DFT results

Within RPBE, ordered Ge$_{0.75}$Si$_{0.25}$ (P3m1) is found to have a cell volume per atom of 23.5 Å^3/atom.

Within HSE06@PBE, ordered PbS$_{0.5}$Se$_{0.5}$ (P4/mmm) (+3% uniaxial strain along [001]) is found to have a theoretical minimum vertical band gap of 0.513 eV. When unstrained PbS0.5Se0.5 (alloy, Fm-3m) is measured, the band gap is 0.33 eV (300 K).